DFT results

6H-SiC (P63mc, #186), relaxed from P63mc by MEAM (force field) => cell volume per atom 10.4 Å3/atom; vs experiment: volume 10.36 Å³/atom (6-layer polytype, diffraction)
half-Heusler PdScSb (F-43m, #216), under biaxial strain of +2.25% in the (110) plane by r2SCAN+rVV10 => cell volume per atom 21.7 Å3/atom